Calculated properties

At the SevenNet-l3i5 (machine-learned potential) level, CdGa2O6Si (No. 187) shows a minimum optical phonon frequency ω_min at the Γ point (imaginary modes negative) of -276.9 1/cm. At the DFT (PBEsol) level, B11 TiAg (P4/nmm) shows a cell volume per atom of 17 Å3/atom. When TiAg (P4/mmm) is measured, the volume is 17.17 Å³/atom (diffraction). At the MACE-MPA-0 (machine-learned potential) level, BaHf3O9Sr2 (No. 123) shows a cell volume per atom of 14 Å3/atom. According to PET-OMat-S (machine-learned potential), BiCuSeTe (No. 26) has a cell volume per atom of 29 Å3/atom. At the DFT (PBE) level, AuScSe2 (No. 156) (on the lattice of AuInSe2) shows a calculated lowest direct band-gap energy E_dir of 0.248 eV. At the DFT (PBE) level, a nanosheet of gold monobromide shows a minimum optical phonon frequency ω_min at the Γ point (imaginary modes negative) of 31.22 1/cm. At the DFT-LDA level, SbB3N4 (Pmm2) shows an E_form of -0.2 eV per atom. At the PET-MAD-S 1.6 (machine-learned potential) level, C2Ca3Cd2Hf3 (No. 115) shows an E_form of -0.1 eV per atom. According to DFT (PBE), GeSi3 (No. 156) (+1.5% biaxial strain in the (0001) plane) has a hole effective mass (harmonic mean over directions) of 0.175 m₀, an elastic strain energy of 5.904 meV atom⁻¹ and an average in-plane stress (tensile positive) of 2.901 GPa. According to DFT (PBEsol), rutile TiO2 (P42/mnm) has a total (electronic + ionic) dielectric constant of 442. Experiment gives TiO2 (P42/mnm) a static permittivity of 173 (rutile, single crystal, along the principal crystal axis). At the DFT (PBEsol) level, alpha-trisilicon tetranitride (-3.6% biaxial strain in the (0001) plane, other dimensions held) shows a ⟨dNN⟩ of 1.696 Å, a shortest Si–neighbor distance in the first coordination shell of 1.687 Å and a first-shell Si bond distance (max.) of 1.719 Å. At the HSEsol level, calcium difluoride (No. 225) shows a calculated energy band gap of 9.4 eV. Experimentally, it has a band gap of 12.5 eV. According to r2SCAN meta-GGA, Ba2Ni2O5Sr (No. 71) has a maximum atom-resolved spin moment of 1.510 μ_B. At the PET-OMAD-S (machine-learned potential) level, GeO8SiZr2 (No. 47) shows a cell volume per atom of 11 Å3/atom. According to r2SCAN+D3(BJ), zinc tin nitride (No. 187) has a crystallographic density Dx of 6.053 g/cm3, a ⟨dNN⟩ of 1.978 Å, a lattice parameter along the a axis of 3.426 Å, a c-axis length of 5.724 Å and a mean bond length between the Sn site and its 3 nearest neighbours of 1.978 Å. According to r2SCAN meta-GGA, beta′-NbRu (-2.4% uniaxial strain along [110]) has a density of states within about 0.2 eV of the Fermi energy of 1.050 states/eV per atom and an average band velocity magnitude at EF of 5.075 10⁵ m/s. According to DFT (PBEsol), SnGe3 (P63mc) (-1% biaxial strain in the (0001) plane) has a cell volume per atom of 25 Å3/atom. At the DFT-LDA level, AlGa2InO6 (No. 146) shows a cell volume per atom of 10 Å3/atom. According to MEAM (force field), Fe13Mn3 (No. 123) has a cell volume per atom of 12 Å3/atom. According to DFT (PBE), C14GePb (No. 44) has a cell volume per atom of 8 Å3/atom. At the DFT-LDA level, Ge2S5SbSc (No. 156) shows a conduction-band effective mass of 0.78 m₀. According to r2SCAN+rVV10, MoNi (No. 166) has an E_form of 0.3 eV per atom. At the DFT (PBEsol) level, NbO5Ta (No. 6) (+1% uniaxial strain along [001]) shows a calculated energy band gap of 1.8 eV. According to DFT (PBE), GaO4ScZn (No. 160) (-3% uniaxial strain along [11-20]) has a hole effective mass (harmonic mean over directions) of 2.115 m₀, an elastic strain energy of 6.190 meV atom⁻¹ and an axial stress under uniaxial loading (tensile positive) of -5.573 GPa. At the MACE-MPA-0 (machine-learned potential) level, InAlAsBi (P3m1) (on the lattice of InAlAsSb) shows a minimum optical phonon frequency ω_min at the Γ point (imaginary modes negative) of 33.33 1/cm. According to MACE-MPA-0 (machine-learned potential), B2MnNiP2 (No. 6) (-1.2% biaxial strain in the (010) plane) has a cell volume per atom of 10 Å3/atom. At the DFT (PBE) level, Cs2FI (No. 166) shows an E_form of -2.1 eV per atom. At the DFT (PBE) level, LaNi2Zn (No. 194) shows a density of states within about 0.4 eV of the Fermi energy of 0.619 states/eV per atom. According to DFT (PBE), wurtzite AlSb (P63mc) (+1.2% biaxial strain in the (0001) plane) (remark: doubtful) has an average high-frequency dielectric constant of 12.02 and a directionally averaged long-wavelength refractive index of 3.467. In the lab, unstrained AlSb (cubic, F-43m) shows an electronic permittivity of 10.2. In the lab, unstrained AlSb (zincblende, F-43m) shows a refractive index of 3.4 (300 K). According to DFT-LDA, Mo3ReS8 (No. 187) has a density of states within about 0.4 eV of the Fermi energy of 0.264 states/eV per atom. According to HSE06+D3(BJ)-ATM, LaO6RuSc2 (No. 146) (+4.5% shear strain between [0001] and [1-100]) has a maximum atom-resolved spin moment of 0.641 μ_B. At the DFT (PBE) level, AsGa4Sb3 (No. 38) (-1% uniaxial strain along [010]) shows a cell volume per atom of 28 Å3/atom.